Within MACE-MPA-0 (machine-learned potential), the (010) surface of PdNiSi2 (space group Pmc21) (11.9 Å film) is found to have a specific surface energy of 1.66 J/m^2.
A neutral Mo-on-W antisite in WMoSTe3 (space group P3m1) (24-atom cell, from the pure elements) was studied in GGA-PBE (remark: doubtful: it includes the strain energy of another functional's geometry), where its ΔE$_f$ equals -0.46 eV.
When YN (Fm-3m) is measured, the band gap is 1.5 eV. YN (space group P63/mmc) was studied in AM05, where its calculated width of the largest electronic gap close to E$_F$ equals 0.659 eV and its calculated gap between the highest occupied and lowest unoccupied levels equals 0.659 eV.
the gamma-MoC(11-20) surface (film 7.3 angstroms in thickness) was studied in r²SCAN, where its density of states within about 0.2 eV of the Fermi energy equals 0.422 states/eV per atom.
Within PET-MAD-S 1.6 (machine-learned potential), the MgCdZn$_2$S$_4$(11-20) surface (space group No. 156) (film 4.0 angstroms in thickness) is found to have a specific surface energy of 0.42 J/m^2.
Within GGA-PBEsol, Br on a lattice site (BrSe) in trigonal Se (1 out of 27) (remark: doubtful: it includes the strain energy of another functional's geometry) is found to have a substitution energy E$_{sub}$ of 0.18 eV.
Within GGA-PBE, N incorporated on the O sublattice (NO) in InCu$_3$O$_2$ (space group No. 166) (1 out of 8) is found to have a cell parameter a of 5.899 angstrom, a unit-cell edge length c of 9.791 angstrom, an average distance from the impurity site to the 3 nearest atoms of 1.837 angstrom and a lattice volume change on a per-atom basis of -1.545 %.
Within HSEsol, the InGaBP$_3$(11-20) surface (space group No. 156) (film 3.7 angstroms in thickness) is found to have an IP of 5.95 eV.
Within GGA-PBEsol, the HfTiSi$_2$(010) surface (space group No. 11) (film 9.3 angstroms in thickness) is found to have a work function φ of 3.57 eV.
A neutral Si-on-Co antisite in Co3NiSi8 (space group Pm-3m) (24-atom cell) was studied in LDA, where its density of states within about 0.4 eV of the Fermi energy equals 0.239 states/eV per atom.
Within RPBE, a neutral native Sb interstitial (Sb$_{i}$) in pyrochlore NaSbO$_3$ (supercell size: 40 atoms, reference: pure elements) (remark: doubtful: it includes the strain energy of another functional's geometry) is found to have a ΔE$_f$ of 3.41 eV.
Experimentally, bulk HfO2 (monoclinic, P21/c) has a smallest direct gap of 5.61 eV (powder, 300 K, diffuse reflectance). Within GGA-PBE, the HfO$_2$(100) surface (space group No. 29) (film 5.2 angstroms in thickness) is found to have a calculated E$_g$^dir of 4.228 eV.
Hf2IrPtSi2 (space group Pmc21) was studied in r²SCAN, where its density of states within about 0.4 eV of the Fermi energy equals 0.444 states/eV per atom.
A (10-10)-oriented film of K$_2$RhF$_6$ (thickness ~10 Å, Rb replacing the outermost K atoms) was studied in GGA-PBEsol, where its max. atomic spin moment m$_s$ equals 0.526 μ_B.
Within GGA-PBEsol, Ti$_2$SiGe (space group No. 187) is found to have an elastic stiffness c33 of 217.8 GPa and an elastic stiffness c44 of 110.8 GPa.
the NbFeSb half-Heusler(110) surface (film 6.2 angstroms in thickness) was studied in r²SCAN, where its average distance from each atom to its closest neighbor equals 2.475 angstrom, its film thickness measured between the outermost atomic centers equals 4.474 angstrom and its minimum atomic pair distance r$_{min}$ equals 2.397 angstrom.
the ThPd(001) surface (space group No. 62) (film 5.8 angstroms in thickness) was studied in r²SCAN, where its specific surface energy equals 1.43 J/m^2.
Within PET-OMAD-S (machine-learned potential), the Ta$_2$WSi$_6$(001) surface (space group No. 21) (film 19.7 angstroms in thickness) is found to have a specific surface energy of 2.15 J/m^2.
Within GGA-PBE, a neutral lattice vacancy (VRe) (site 1 of 2) in Re (space group No. 194) (36-site supercell) is found to have an average outward movement of the atoms coordinating the defect site of -0.018 angstrom and a greatest distance moved by any host atom of 0.044 angstrom.
A neutral H interstitial in InGaAl2O6 (space group Cm) (30-atom cell) was studied in PBE+D3(BJ), where its calculated width of the largest electronic gap close to E$_F$ equals 2.366 eV and its calculated gap between the highest occupied and lowest unoccupied levels equals 0.000 eV.
Within GGA-PBE, a (11-20)-oriented surface of breithauptite (NiSb) (film 7.8 angstroms in thickness) is found to have a specific surface energy of 1.02 J/m^2.
Y incorporated on the Ba sublattice (YBa) in cubic BaF$_2$ (1 out of 8) was studied in GGA-PBEsol, where its cell parameter a equals 6.094 angstrom, its average distance from the impurity site to the 8 nearest atoms equals 2.313 angstrom and its lattice volume change on a per-atom basis equals -4.031 %.
the SiTiN$_2$(11-20) surface (space group No. 166) (film 8.3 angstroms in thickness) was studied in LDA, where its work function φ equals 4.46 eV.
Within MACE-MPA-0+D3(BJ) (machine-learned potential), In5P2AsSb2 (space group R3m) is found to have an elastic stiffness c44 of 15.35 GPa, a Poisson's ratio from the Hill-averaged bulk and shear moduli of 0.347, a theoretical Vickers hardness (H$_v$, empirical model) of 2.744 GPa, a longitudinal sound speed in the polycrystalline material of 3.818 km s⁻¹, a polycrystalline transverse sound velocity of 1.849 km s⁻¹ and a Debye temperature from elastic constants of 199.5 K.
In the lab, Al (fcc, Fm-3m) shows a mean surface energy of 1.14 J/m². Within r²SCAN, the (111) surface of Al (space group Fm-3m) (9.3 Å film) is found to have a specific surface energy of 0.95 J/m^2.
the AgPb(110) surface (space group No. 221) (film 10.4 angstroms in thickness) was studied in WC (remark: doubtful: it includes the strain energy of another functional's geometry), where its specific surface energy equals 0.57 J/m^2.
Within GFN1-xTB (tight binding), InGa$_2$As$_3$ (space group No. 119) is found to have a volume of 24.6 A^3/atom.
Within LDA, a neutral Cu vacancy (VCu) in stannite Cu$_2$ZnSnSe$_4$ (supercell size: 32 atoms, reference: pure elements) (remark: doubtful: it includes the strain energy of another functional's geometry) is found to have a ΔE$_f$ of 0.78 eV.
the MgHgS$_2$(11-20) surface (space group No. 160) (film 4.1 angstroms in thickness) was studied in HSE06@PBE, where its IP equals 6.81 eV.
the chalcopyrite CuAlTe$_2$(110) surface (film 10.8 angstroms in thickness) was studied in r²SCAN (remark: doubtful: it includes the strain energy of another functional's geometry), where its specific surface energy equals 0.41 J/m^2.
Al incorporated on the Ge sublattice (AlGe) in GeSiO$_4$ (space group No. 65) (1 out of 4) was studied in GGA-PBEsol, where its calculated width of the largest electronic gap close to E$_F$ equals 3.429 eV and its calculated gap between the highest occupied and lowest unoccupied levels equals 0.000 eV.
the KYS$_2$(11-20) surface (space group No. 166) (film 6.1 angstroms in thickness) was studied in GGA-PBEsol, where its electron affinity χ equals 2.53 eV.